Computed values

HSE predicts that HfAu4 (I4/m) has a lowest optical phonon at the zone centre (negative if imaginary) of 75.85 cm⁻¹.
HSE gives CoCu2In2 (P3m1, trigonal) (at a pressure of 16 GPa) a volume of 14.9 Å³ per atom.
DFT-LDA predicts that K3RbF4 (Cmmm, orthorhombic) has a mean electron mass of 0.51 electron masses.
HSE gives In3Ga2P3Bi2 (R3m) a density of states within about 0.2 eV of the Fermi level of 0.165 states/eV per atom.
HSE gives Cd2Zn3Se5 (I-4m2) a calculated smallest direct gap of 1.899 eV.
HSE gives BaSBr (Immm, orthorhombic) a volume of 35.7 Å³ per atom.
PET-OMat-S (machine-learned potential) predicts that LaPtSi (I4_1md, tetragonal) (-0.5% biaxial strain parallel to (001)) (remark: without LO-TO splitting) has a top optical phonon of 316 cm⁻¹.
Measurements on H5NF2 (Pmna) find a volume of 7.87 Å³/atom (diffraction). PET-MAD-S 1.6+D3(BJ) (machine-learned potential) predicts that H5NF2 (Imm2) has a volume of 8.4 Å³ per atom.
GGA-PBEsol gives TaNbAsP (Pc, monoclinic) (+1.5% biaxial strain parallel to (010)) an energy relative to the unstrained cell of 9.891 meV/atom and a mean in-plane stress, positive in tension of 6.273 GPa.
Experiment gives PtS (P42/mmc) a volume of 18.36 Å³/atom (diffraction). optB86b-vdW predicts that PtS (P4_2/mmc, tetragonal) has a volume of 18.7 Å³ per atom.
optB86b-vdW gives InAlBi2 (Pmmn, orthorhombic) (in the InAlSb2 lattice) a density of states within about 0.2 eV of the Fermi level of 0.393 states/eV per atom.
TASK predicts that CsTlPb2Cl6 (R3) has a mean electron mass of 1.69 electron masses.
HSE predicts that Ba2Sn (I4/mmm, tetragonal) (remark: doubtful: it relaxed to a cell whose proportions differ from the given one's by over 8%) has a volume of 48.6 Å³ per atom.
GGA-PBEsol predicts that Sr2Zn2GeSn (P-6m2, hexagonal) (remark: without LO-TO splitting) has a top optical phonon of 217 cm⁻¹.
r²SCAN gives MgAl2Te4 (P4/nbm, tetragonal) a volume of 30.3 Å³ per atom.
B1WC gives K2ThSnSe2S2 (P2/m, monoclinic) a calculated band gap of 2.06 eV.
GGA-PBEsol predicts that HfTaZn2 (P4/mmm, tetragonal) has a density of states within about 0.2 eV of the Fermi level of 0.631 states/eV per atom, a mean Fermi velocity of 4.242 10⁵ m/s, a shear modulus (Hill average) of 63.16 GPa, a Young's modulus (Hill average) of 165.3 GPa, an elastic constant C11 of 208.4 GPa and an elastic constant C12 of 118.3 GPa.
HSE predicts that CaCo2O6 (P-31m, trigonal) has a net moment of 0.44 μB per atom.
r²SCAN predicts that BaSbAsO6 (P312) has a lowest optical phonon at the zone centre (negative if imaginary) of 93.96 cm⁻¹.
MACE-MPA-0+D3(BJ) (machine-learned potential) gives InGa5B2Sb8 (R3m, rhombohedral) (uniaxial ε_[11-20] = -3%, ε⊥ = 0) an energy relative to the unstrained cell of 6.781 meV/atom and a uniaxial stress, positive in tension of -2.756 GPa.
r2SCAN+SOC gives Zr2AgAl (P4/mmm, tetragonal) (uniaxial ε_[110] = +1.5%, ε⊥ = 0) a mean Fermi velocity of 3.552 10⁵ m/s, an energy relative to the unstrained cell of 2.162 meV/atom and a uniaxial stress, positive in tension of 2.320 GPa.
HSE12 gives C15 NbCo2 a density of states within about 0.2 eV of the Fermi level of 0.654 states/eV per atom.
PBEsol+DMFT predicts that D019 TiAl3 has a largest lasting moment of a d shell in the paramagnet of 0.210 μB, a largest instantaneous moment of a d shell of 1.679 μB and a mass enhancement of the quasiparticles of 1.146.
DFT-LDA gives ScBrI2 (C2/m, monoclinic) (at a pressure of 1.5 GPa) (remark: without LO-TO splitting) a top optical phonon of 282 cm⁻¹.
PBEsol+DMFT gives RbKPdBr4 (Pmmm, orthorhombic) (applied [001]–[100] shear of +3.38%) a largest lasting moment of a d shell in the paramagnet of 0.017 μB and a largest instantaneous moment of a d shell of 0.799 μB.
BEEF-vdW gives Pt2TeSSe2 (C2/m) (remark: doubtful: it relaxed to a cell whose proportions differ from the given one's by over 8%) a volume of 25.4 Å³ per atom.
In experiments on BAs (F-43m), the smallest direct gap is 4.12 eV (zinc blende, 300 K, spectroscopic ellipsometry). DFT-LDA predicts that cubic BAs (F-43m) has a calculated smallest direct gap of 3.274 eV.
GGA-PBEsol predicts that CuInSiS4 (I-4) (+0.5% biaxial strain in the (001) plane) has a volume of 21.2 Å³ per atom.
HISS predicts that VTiCN (R3m) (at 7.5 GPa) has a volume of 8.8 Å³ per atom.
BLYP predicts that Mo2RuNi (Cmmm, orthorhombic) has an energy of formation of 0.01 eV per atom.
HSE predicts that B-V2O5 (C2/c, monoclinic) has a highest zone-centre vibration of the computed cell of 1023 cm⁻¹.
rev-vdW-DF2 gives BaYSe2F (P4/mmm) (-1% biaxial strain in the (001) plane) a volume of 26.9 Å³ per atom.